Computed values

B1WC predicts that InAlSb2 [Pmm2] has a computed E_g (direct) of 1.198 eV.

DFT (PBEsol) predicts that SnGe2SiO8 [No. 12] has a computed E_g (direct) of 1.829 eV.

DD-RSH-CAM predicts that AlB3N4 [No. 115] (uniaxial strain ∥ [110]: -1.5%) has a computed E_g (direct) of 5.709 eV.

B1WC gives monocalcium aluminate [No. 11] (uniaxial strain ∥ [100]: +1.2%) a computed E_g (direct) of 6.640 eV.

HSE06 hybrid DFT gives GaAl6P4As3 [No. 160] a computed E_g (direct) of 2.473 eV.

HSE06 hybrid DFT predicts that AuTaO3 [No. 167] has a computed E_g (direct) of 2.565 eV.

HSE12 predicts that Ac2SeSBr2 [No. 115] ((001) in-plane biaxial strain of +0.5%) has a computed E_g (direct) of 4.450 eV.

HSE06 hybrid DFT predicts that NaRb2TlI6 [R-3] has a computed E_g (direct) of 1.264 eV.

optB88-vdW gives HfCl3Br [No. 31] a computed E_g (direct) of 4.105 eV.

GW (G0W0@HSE06) predicts that wurtzite beryllia [No. 186] (uniaxial strain ∥ [1-100]: -1%) has a computed E_g (direct) of 11.27 eV. When unstrained BeO (P63mc) is measured, the band gap is 10.4 eV.

HSE06 hybrid DFT gives Ba2TiOS3 [No. 71] a computed E_g (direct) of 1.752 eV, a hole eff. mass (directional harmonic avg.) of 0.595 m_e, a G_Hill of 36.59 GPa, a Young's modulus (Voigt–Reuss–Hill average) of 93.89 GPa, a ν_VRH of 0.283 and a longitudinal wave speed c_L in a polycrystal of 5.119 km/s.

HSE06+D3 predicts that ε-InSe [P-6m2] (-1% uniaxial strain along [0001]) has a computed E_g (direct) of 1.131 eV. Experimentally, unstrained InSe (P-6m2) has a band gap of 1.31 eV (4 K, near-band-edge photoluminescence peak).